- hcp nickel, ferromagnetic: DFT-PBEsol magnetic moment 0.63 μ_B/atom [lab value: Ni (Fm-3m): saturation moment per atom = 0.616 μB (near 0 K)]
- Al₂NP in P4̄m2, tetragonal, in the Ga₂NP lattice: MACE-MPA-0 (machine-learned potential) (remark: without LO-TO splitting) maximum zone-center phonon frequency (no LO-TO splitting) 454 cm⁻¹
- half-Heusler BiAuCa: DFT-PBEsol mean atomic volume 26.8 Å³ per atom [lab value: volume = 26.80 Å³/atom (diffraction)]
- GePb₃C₆ in Cm, monoclinic: WC (remark: doubtful: it includes the strain energy of another functional's geometry) heat of formation 0.94 eV/atom
- SnHgN₂ in R3m, rhombohedral, uniaxial strain ε = +2.4% along [112̄0]: revPBE mean atomic volume 17.7 Å³ per atom
- Zr₂Hf₃S₅Te₅ in P3m1, trigonal, (0001) biaxial strain, ε = +1%: r2SCAN+D3(BJ) (remark: doubtful) N(E) within ~0.4 eV of EF 0.147 states/eV per atom
- rock salt magnesium sulfide, (001) biaxial strain, ε = +1.5%: MACE-MPA-0 (machine-learned potential) E(ε) − E(0) 3.332 meV/atom, average in-plane normal stress (+ tensile, − compressive) 1.933 GPa
- AlLa₃O₆ in Amm2, orthorhombic: DFT-r2SCAN (remark: doubtful) average electron effective mass 0.99 m_0
- manganese bismuth in P6₃/mmc, hexagonal, (0001) biaxial strain, ε = +1.2%: AM05 N(E) within ~0.2 eV of EF 0.484 states/eV per atom, average Fermi velocity 5.297 10⁵ m/s, spin polarization near EF 3.42 %, largest local magnetic moment (spin contribution) 3.461 Bohr magnetons, average in-plane normal stress (+ tensile, − compressive) 1.384 GPa [lab value: unstrained MnBi (low-temperature phase, NiAs type, P63/mmc): ordered moment = 4 μB (for Mn, 10 K, neutron diffraction)]
- RuPdSi₂ in P2₁/m, monoclinic: DFT-PBE mean atomic volume 14.3 Å³ per atom
- ZrHfPbSrO₆ in R3m, rhombohedral: MACE-MPA-0 (machine-learned potential) mean atomic volume 14.8 Å³ per atom
- VTa₃C₄ in P2₁/m, monoclinic, (001) biaxial strain, ε = -1%: LAK N(E) within ~0.4 eV of EF 0.347 states/eV per atom
- Ge₃Si₅ in P3m1, trigonal, (0001) biaxial strain, ε = -1%: PBE+rVV10L (remark: doubtful: the gap is so narrow that the bands may be crossed or inverted) computed Eg^dir 0.494 eV
- rock salt hafnium nitride, ε_biax = +1.5% in the (001) plane, all other strains zero: DFT (LDA) computed band gap 0.00 eV [lab value: unstrained HfN (Fm-3m): band gap = 0 eV (a metal, no gap)]
- Sr2SnTiO6 in Fm-3m, +2.4% uniaxial strain along [110], other dimensions held: rSCAN computed band gap 3.38 eV
- Hf2ZrSiO8 in I-4m2: B3LYP computed band gap 6.20 eV
- titanium dioxide in P3₁21, trigonal: GFN1-xTB (tight binding) mean atomic volume 17.0 Å³ per atom [lab value: TiO2 (P42/mnm): volume = 10.38 Å³/atom (diffraction)]
- Mg₂Ca₂OF₆ in Pmmn, orthorhombic, (001) biaxial strain, ε = -2%: PBE+D3(BJ) average electron effective mass 0.52 m_0
- PtRuNa₄Sb₄ in C2/m, monoclinic, uniaxial strain ε = +2.25% along [010]: BLYP N(E) within ~0.2 eV of EF 0.465 states/eV per atom
- HfSSe, 2D slab, in the PtSSe lattice: DFT-r2SCAN ionization potential (IP) 5.88 eV
- Al₄Cu₂NiPt in Pmm2, orthorhombic: PET-OMat-S (machine-learned potential) bulk modulus B0 141 GPa
- GaIn₃As₄ in P4̄3m, cubic: SCAN heat of formation -0.32 eV/atom
- SnCa₂Sb in Amm2, orthorhombic: DFT (LDA) mean atomic volume 27.9 Å³ per atom
- AlY₂N₃ in I4/mmm, tetragonal: PET-OMat-S (machine-learned potential) heat of formation -1.35 eV/atom